First-principles data

Calculations on Rb2O (Pnma) with HSE06 hybrid DFT yield a calculated least direct gap of 3.39 eV.
Calculations on K2YScO4 (P2/c) with r2SCAN, of the electrons alone, at long wavelengths yield a refractive index of 1.863 and a birefringence of 0.151.
With r2SCAN+rVV10, we obtain for KBF4 (F-43m) a net magnetic moment of 0.00 μB per atom.
With DFT (PBEsol), we obtain for TiP-type ZrP a volume of 18.1 Å³ per atom. When ZrP (Fm-3m) is measured, the volume is 18.30 Å³/atom (diffraction).